Calculated properties

Q: What does PBEsol give for monoclinic Sc$_3$InN$_4$ (space group C2/m) ((001)-plane biaxial strain: -1%)?
A: The lattice parameter a is 10.45 Å, the unit cell dimension b is 3.171 Å, the c is 5.556 Å, the ρ is 5.593 g cm⁻³, the average nearest-neighbour interatomic distance is 2.207 Å and the shortest In–neighbor distance in the first coordination shell is 2.288 Å.

Task: estimate the PBEsol result for PdCdSi (space group Fmmm).
Answer: lattice parameter a 5.468 Å, unit cell dimension b 7.932 Å, c 9.219 Å, ρ 8.204 g cm⁻³, average nearest-neighbour interatomic distance 2.643 Å and shortest Pd–neighbor distance in the first coordination shell 2.595 Å

Q: What does PBE give for monoclinic In$_5$GaAs$_6$ (space group Pm) ((010)-plane biaxial strain: +0.75%)?
A: The lattice parameter a is 7.542 Å, the unit cell dimension b is 4.294 Å, the c is 10.66 Å, the ρ is 5.257 g cm⁻³, the average nearest-neighbour interatomic distance is 2.623 Å and the shortest Ga–neighbor distance in the first coordination shell is 2.526 Å.

Q: What does PBEsol give for orthorhombic Si$_2$P$_2$O (space group Cmc2$_1$)?
A: The lattice parameter a is 10.03 Å, the unit cell dimension b is 6.184 Å, the c is 5.800 Å, the ρ is 2.477 g cm⁻³ and the average nearest-neighbour interatomic distance is 1.888 Å.

Task: estimate the PBE+U result for tetragonal Mn$_2$NiF$_6$ (space group P4$_2$/mnm).
Answer: lattice parameter a 4.881 Å and c 9.774 Å

Task: estimate the PBEsol result for Fe2O3 (space group R-3c) (-3% biaxial strain in the (0001) plane).
Answer: lattice parameter a 4.571 Å, c 13.70 Å, ρ 6.419 g cm⁻³, average nearest-neighbour interatomic distance 1.852 Å, shortest Fe–neighbor distance in the first coordination shell 1.852 Å and d$_{max}$ from Fe to its first coordination shell 1.938 Å
Experimentally, unstrained Fe2O3 (hematite, R-3c) has a density of 5.25 g/cm³.

Q: What does r²SCAN give for tetragonal InTe (space group I4/mcm)?
A: The lattice parameter a is 8.600 Å, the c is 7.211 Å, the ρ is 6.038 g cm⁻³ and the average nearest-neighbour interatomic distance is 3.025 Å.
Experimentally, it has a = 8.437, c = 7.139 Å (TlSe type, tetragonal) and a density of 6.29 g/cm³ (298 K).

Q: What does PBEsol give for ScGe (space group Cmcm) (+1% biaxial strain in the (100) plane)?
A: The lattice parameter a is 3.942 Å, the unit cell dimension b is 10.11 Å, the c is 3.779 Å, the ρ is 5.186 g cm⁻³, the average nearest-neighbour interatomic distance is 2.692 Å and the shortest Sc–neighbor distance in the first coordination shell is 2.763 Å.
As measured, ScGe (Cmcm) has a = 4.007, b = 10.06, c = 3.762 Å (powder, diffraction, on the paper's own axes).